Calculated properties

Task: estimate the r2SCAN result for hexagonal Nb₃Te₄ in #176.
Answer: formation energy per atom -0.56 eV atom⁻¹

Q: What does r2SCAN give for tetragonal Ta₃O₇ in #119?
A: The crystallographic density Dx is 7.99 g/cm^3, the atomisation energy per atom is 7.35 eV atom⁻¹ and the total DOS at the Fermi energy is 0.272 per eV per atom.

Task: estimate the r2SCAN result for rhombohedral K₂Ce(BO₃)₂ in #166 (remark: or more).
Answer: CBM effective mass 50.00 m0

Task: estimate the linear response in PBEsol result for orthorhombic CuS₂ (copper disulfide) in #58.
Answer: electron-phonon coupling constant λ 0.41
When CuS2 (Pa-3) is measured, the electron–phonon coupling constant is 0.47 (by McMillan's formula, from Tc and the Debye temperature).

Q: What does HSE06 give for RbCdZrF7 in Cmcm?
A: The theoretical energy gap is 7.55 eV.

Task: estimate the r2SCAN+rVV10 result for triclinic Mg(ClO₂)₂ (magnesium chlorite) in #2 (remark: without LO-TO splitting).
Answer: highest phonon wavenumber at q = 0 (without LO–TO splitting) 929 cm-1

Q: What does r2SCAN+rVV10 with independent particles and HSE06's gap, at long wavelengths give for BaSn2S5 in Fd-3m?
A: The Δn(ω→0) in the IPA is 0.000.

Task: estimate the PBEsol result for trigonal Mg₄Hg₃P₂ in #164.
Answer: crystallographic density Dx 7.09 g/cm^3 and total DOS at the Fermi energy 0.32 per eV per atom